{"compound": "ZrNbN2", "space_group": "P63/mmc, #194", "method": "r2SCAN meta-GGA", "net magnetic moment μ [μB/atom]": 0.00}
{"compound": "ThMgSi", "space_group": "I4/mmm, #139", "method": "r2SCAN meta-GGA", "net magnetic moment μ [μB/atom]": 0.00}
{"compound": "La2HfO4Te", "space_group": "P4/mmm, #123", "method": "DFT (PBE)", "net magnetic moment μ [μB/atom]": 0.00}
{"compound": "VMnOsGe", "space_group": "F-43m, #216", "method": "r2SCAN meta-GGA", "net magnetic moment μ [μB/atom]": 0.00}
{"compound": "K2NaAlF6 (dipotassium sodium aluminum hexafluoride)", "space_group": "Fm-3m, #225", "method": "DFT (PBE)", "net magnetic moment μ [μB/atom]": 0.00}
{"compound": "EuNiSi3", "space_group": "I4mm", "method": "r2SCAN meta-GGA", "net magnetic moment μ [μB/atom]": 1.33}
{"compound": "Na2NiFeO4", "space_group": "P2/c, #13", "method": "r²SCAN+U", "net magnetic moment μ [μB/atom]": 0.00}
{"compound": "RbNdTe2", "space_group": "P63/mmc, #194", "method": "DFT (PBE)", "remark": "4f moments left out", "net magnetic moment μ [μB/atom]": 0.00}
{"compound": "LiBeSb", "space_group": "P63mc", "method": "HSE06 hybrid DFT", "net magnetic moment μ [μB/atom]": 0.00}
{"compound": "NaScP2S6", "space_group": "Fdd2, #43", "method": "r2SCAN meta-GGA", "net magnetic moment μ [μB/atom]": 0.00}
{"compound": "CsLaTc2O6", "space_group": "Fm-3m, #225", "method": "r²SCAN+rVV10", "net magnetic moment μ [μB/atom]": 0.00}
{"compound": "TiCrAs", "space_group": "P-62m, #189", "method": "DFT-LDA", "net magnetic moment μ [μB/atom]": 0.00}
{"compound": "YPd2B2C (yttrium palladium borocarbide)", "space_group": "I4/mmm, #139", "method": "r2SCAN meta-GGA", "net magnetic moment μ [μB/atom]": 0.00}
{"compound": "Al3VO6", "space_group": "Pc, #7", "method": "DFT (PBE)", "net magnetic moment μ [μB/atom]": 0.20}
{"compound": "KSrAlH6", "space_group": "F-43m, #216", "method": "r2SCAN meta-GGA", "net magnetic moment μ [μB/atom]": 0.00}
{"compound": "K2PtBiAs", "space_group": "Amm2", "method": "r2SCAN meta-GGA", "net magnetic moment μ [μB/atom]": 0.00}
{"compound": "WNi3", "space_group": "P63/mmc", "method": "r2SCAN meta-GGA", "net magnetic moment μ [μB/atom]": 0.00}
{"compound": "Ho5Tl3", "space_group": "C2/m, #12", "method": "r2SCAN meta-GGA", "remark": "4f moments left out", "net magnetic moment μ [μB/atom]": 0.00}
{"compound": "CePd2As2", "space_group": "I4/mmm, #139", "method": "r2SCAN meta-GGA", "net magnetic moment μ [μB/atom]": 0.00, "experiment": "saturation moment per atom = 0.4 μB (tetragonal ThCr2Si2-type, single crystal, in a saturating field, 2 K, isothermal magnetisation)"}
{"compound": "NiMn2TiO6", "space_group": "R3, #146", "method": "r²SCAN+U", "net magnetic moment μ [μB/atom]": 0.40}
{"compound": "LuFe2P2", "space_group": "I4/mmm, #139", "method": "DFT (PBE)", "net magnetic moment μ [μB/atom]": 0.00}
{"compound": "Ba2CrO4", "space_group": "Pnma, #62", "method": "r2SCAN meta-GGA", "net magnetic moment μ [μB/atom]": 0.00}
{"compound": "YFe(BO3)2", "space_group": "R32, #155", "method": "r²SCAN+U", "net magnetic moment μ [μB/atom]": 0.00}
{"compound": "VMoCl4", "space_group": "P2/c, #13", "method": "r²SCAN+U+rVV10", "net magnetic moment μ [μB/atom]": 0.00}